orthorhombic Zr₄C₂NO in Cmmm was studied in SevenNet-l3i5 (machine-learned potential), where its atomic volume equals 12.7 Å3/atom.

α-lithium iodate was studied in MACE-MPA-0 (machine-learned potential), where its atomic volume equals 13.9 Å3/atom. In experiments on it, the volume is 13.44 Å³/atom (diffraction).

triclinic C₆H₈N₃O₅Re in P1̄ was studied in DD-r²SCANH, where its computed min. direct gap equals 5.952 eV.

Within r2SCAN meta-GGA, cubic platinum(II,IV) oxide (Pt₃O₄) in Pm3̄n (-1% uniaxial strain along [001]) (remark: doubtful) is found to have a density of states within about 0.4 eV of the Fermi energy of 0.616 states/eV per atom.

Within GGA-PBEsol, trigonal MgLu₂S₃ in P3̄m1 is found to have a density of states within about 0.2 eV of the Fermi energy of 0.252 states/eV per atom, a polycrystalline shear modulus in the Voigt-Reuss-Hill approximation of 49.46 GPa, a Hill Young's modulus E_H of 126.4 GPa, an elastic modulus C11 of 152.7 GPa, an elastic modulus C12 of 55.29 GPa and an elastic modulus C13 of 73.52 GPa.

Within r2SCAN meta-GGA, Li7Mg5Ni4Ag2 in Cm (-0.5% biaxial strain in the (001) plane) is found to have an atomic volume of 14.9 Å3/atom.

Within PET-MAD-S 1.6 (machine-learned potential), hexagonal SrCaPt₆In₄ in P6/mmm is found to have a polycrystalline shear modulus in the Voigt-Reuss-Hill approximation of 51.69 GPa, a Hill Young's modulus E_H of 134.8 GPa, an elastic modulus C11 of 165.6 GPa, an elastic modulus C12 of 65.57 GPa, an elastic modulus C13 of 87.60 GPa and an elastic modulus C33 of 243.0 GPa.

tetragonal Ca₂Ir₄GaSi₃ in P4̄m2 was studied in GGA-PBEsol, where its bulk modulus B_0 equals 162 GPa.

orthorhombic Pd₄Mn₅ in Immm was studied in GGA-PBEsol (remark: not the ground state; without LO-TO splitting), where its ω_max(Γ) equals 273 1/cm.

rhombohedral Li₂SiTeO₆ in R3 was studied in PET-OMat-S (machine-learned potential), where its polycrystalline shear modulus in the Voigt-Reuss-Hill approximation equals 37.58 GPa, its Hill Young's modulus E_H equals 98.37 GPa, its elastic modulus C11 equals 288.8 GPa, its elastic modulus C12 equals 102.5 GPa, its elastic modulus C13 equals 7.46 GPa and its elastic modulus C33 equals 101.3 GPa.

Zr2Pt2GaBi in I-42d was studied in r2SCAN meta-GGA, where its harmonic mean of the directional hole effective masses equals 0.451 m_e.

monoclinic WNb₁₀ in C2/m was studied in PET-OMat-S (machine-learned potential), where its bulk modulus B_0 equals 177 GPa.

Within r2SCAN meta-GGA, tetragonal Y₅CoPd₄ in P4/mmm is found to have a formation enthalpy of -0.76 eV per atom.

Within PET-OMAD-S (machine-learned potential), cubic Zr₄Pt₇Ge₆ in Im3̄m (at 10 GPa) is found to have an atomic volume of 15.7 Å3/atom.

Within r2SCAN meta-GGA, Ta3Ni in Pm-3n (on the lattice of Ta3Pd) is found to have a bulk modulus B_0 of 167 GPa.

triclinic AgHg₂GaSe₂S₂ in P1 was studied in HSE06 hybrid DFT, where its computed E_g equals 0.92 eV.

wurtzite cadmium oxide in P6₃mc (started as wurtzite) was studied in GGA-PBEsol, where its polycrystalline shear modulus in the Voigt-Reuss-Hill approximation equals 16.02 GPa, its Hill Young's modulus E_H equals 45.67 GPa, its elastic modulus C11 equals 136.4 GPa, its elastic modulus C12 equals 104.8 GPa, its elastic modulus C13 equals 90.95 GPa and its elastic modulus C33 equals 103.2 GPa.

ruthenium (Ru) was studied in DFT-LDA, where its atomic volume equals 13.1 Å3/atom. As measured, it has a volume of 13.57 Å³/atom (diffraction).

trigonal GeIrF₆ in P3 was studied in r2SCAN meta-GGA, where its density equals 6.107 g/cm³, its mean nearest-neighbour (NN) spacing equals 1.918 Å, its unit-cell parameter a equals 4.992 Å and its c lattice constant equals 14.32 Å.

Within BLYP, TiPtSi in P-62m is found to have a formation enthalpy of -0.81 eV per atom.

Within MACE-MPA-0 (machine-learned potential), KAg2PCl6 in R3 (+3% biaxial strain in the (0001) plane) is found to have an atomic volume of 32.3 Å3/atom.

Within GGA-PBEsol, trigonal Cd₃ZnS₃Te in P3m1 (at 1 GPa) is found to have an atomic volume of 25.1 Å3/atom.

Within GW (G₀W₀@HSE06), tetragonal Ga₂Se₂Te in I4₁md (+0.75% biaxial strain in the (001) plane) is found to have a computed E_g of 3.22 eV.

orthorhombic CaCu₂O₃ in Cmmm was studied in HSE06 hybrid DFT, where its atomic volume equals 12.0 Å3/atom.